crystal  space group  case  functional  result  experimental value
Ca$_{3}$Zn$_{3}$Bi$_{2}$SbH$_{3}$  R3  -  DFT-PBEsol  volume per atom 19.6 Å³/atom  -
ZnNi$_{2}$In  P4/mmm  -  DFT-HSE06  minimum optical phonon frequency ω$_{min}$ at the Γ point (imaginary modes negative) 109.2 cm⁻¹  -
Ga$_{3}$AlBP$_{5}$  Imm2  in the unit cell of Ga$_{3}$AlBAs$_{5}$  DFT (LDA)  theoretical band-gap energy 0.77 eV  -
PdSnS$_{2}$  R$\bar{3}$m  -  DFT-r2SCAN  volume per atom 18.7 Å³/atom  -
RbMgCl3  Pm-3m  -  PBEsol+D3  volume per atom 24.3 Å³/atom  RbMgCl3 (P63/mmc): volume 25.54 Å³/atom (diffraction)
MgCd5S6  Cm  -  DFT-r2SCAN  ε(0) 8.5  -
Mg$_{3}$SSe$_{2}$  Immm  external pressure of 5 GPa  DFT-r2SCAN  longest S–neighbour distance in the first coordination sphere 2.635 Å; dilatation ΔV/V -6.014 %  -
Hg2Zn2S3Se  R3m  -  PET-OMAD-S (machine-learned potential)  C$_{44}$ 18.71 GPa; ν$_{H}$ 0.347; longitudinal sound velocity v$_{l}$ (polycrystalline) 3.760 km s⁻¹; transverse acoustic velocity v$_{T}$ in polycrystalline form 1.819 km s⁻¹; θ$_{D}$ from the mean sound velocity 214.2 K  -